Calculated properties

HSE gives Y2Au2ZnHg2 in P-1, #2 (remark: doubtful: it includes the strain energy of another functional's geometry) a relative energy E_rel (reference: Cm ordering) of -10.55 meV per atom.
HSE predicts that Ba4AsI5 in Immm, #71 has a calculated direct gap Eg,dir of 2.179 eV.
LAK predicts that TiPtNi2Si4 in Pm, #6 (remark: doubtful: it includes the strain energy of another functional's geometry) has a formation enthalpy of -0.35 eV/atom.
GGA-PBEsol gives GaAl6NAs6 in Cm a volume per atom of 20.5 A^3/atom.
GGA-PBEsol predicts that Sc4As2Se3 in C2/m, #12 has a volume per atom of 22.2 A^3/atom.
HSE06+D3(BJ) gives ZrTi3S8 in R-3m a calculated direct gap Eg,dir of 0.777 eV.
HSE06+D3 gives C16H28N2S2Zn in C2, #5 a calculated band gap of 3.13 eV.
M06-SX predicts that Rb2AuTlF6 in Fm-3m, #225 has a calculated band gap of 0.76 eV.
PET-OMat-S (machine-learned potential) gives InBSb2 in R3m, #160 a c44 of 18.68 GPa, a Poisson's ratio (Hill) of 0.346, an empirically estimated Vickers hardness of 2.366 GPa, an isotropic aggregate VP of 3.359 km s⁻¹, a vt (polycrystal) of 1.629 km s⁻¹ and a θD from the mean sound velocity of 184.1 K.
HSE06+D3(BJ) predicts that C4H8N10S8 in P-1, #2 has a calculated direct gap Eg,dir of 2.026 eV, a modulus of rigidity (Hill average) of 7.41 GPa, a polycrystalline Young's modulus (Hill) of 19.37 GPa and a Poisson's ratio (Hill) of 0.307.
r²SCAN gives Pd7Ni2Sn2Sb in P-3m1, #164 (pressurized to 4 GPa) a density of states N(E) averaged over approximately EF ± 0.4 eV of 0.488 states/eV per atom.
PET-OMat-S (machine-learned potential) gives ZrNb3Os in R3m, #160 a volume per atom of 17.9 A^3/atom.
GGA-PBEsol gives YSc2Ga2N5 in R3m, #160 an electron band mass of 0.41 m_0.
GGA-PBEsol predicts that CaC2 in I4/mmm (+3% biaxial strain in the (001) plane) has a lattice parameter a of 3.940 Å, a cell parameter along the c axis of 6.320 Å, a volumetric mass density of 2.170 g/cm^3, an avg. NN distance rNN of 1.684 Å, a minimum first-shell coordination distance d_min of C of 1.262 Å and a longest C bond length in the first coordination shell of 1.262 Å. In the lab, unstrained CaC2 (I4/mmm) shows a = 3.88 Å and a density of 2210 kg/m³ (293 K).
r²SCAN predicts that Fe3Al2Si4 in Cmcm, #63 has a volume per atom of 12.2 A^3/atom. Experiment gives it a volume of 12.81 Å³/atom (293 K, diffraction).
r²SCAN predicts that orthorhombic tungsten(VI) oxide in Pbcn, #60 (remark: doubtful) has a directionally averaged hole effective mass (harmonic mean) of 1.940 m_0.
PET-OMat-S+D3(BJ) (machine-learned potential) gives C10H12N2O8S2 in P-1 (+2% biaxial strain in the (001) plane) a ΔE vs. the undeformed cell of 0.192 meV per atom and an average in-plane stress (tensile positive) of 0.082 GPa.
LDA predicts that D019 Ti3In (+1% biaxial strain in (0001), no Poisson relaxation) has a density of states N(E) averaged over approximately EF ± 0.2 eV of 1.065 states/eV per atom.
r²SCAN gives PbCdTe2 in P3m1, #156 a formation enthalpy of -0.40 eV/atom.
PET-MAD-S 1.6 (machine-learned potential) predicts that ScAuSn in P-6m2 has a volume per atom of 20.8 A^3/atom. Experiment gives ScAuSn (F-43m) a volume of 22.04 Å³/atom (diffraction).
GGA-PBEsol gives Au3Ni4Si in P4/mmm, #123 (pressurized to 9 GPa) a density of states N(E) averaged over approximately EF ± 0.2 eV of 0.813 states/eV per atom.
MACE-MPA-0 (machine-learned potential) predicts that Pt4Au3Sn in I4/mmm, #139 has an incompressibility of 172 GPa.
rev-vdW-DF2 predicts that LaClAt2 in R3m, #160 (remark: without LO-TO splitting) has a top zone-centre optical mode of 252 cm-1.
SevenNet-0 (machine-learned potential) gives NbMoB2 in Amm2, #38 a volume per atom of 11.0 A^3/atom.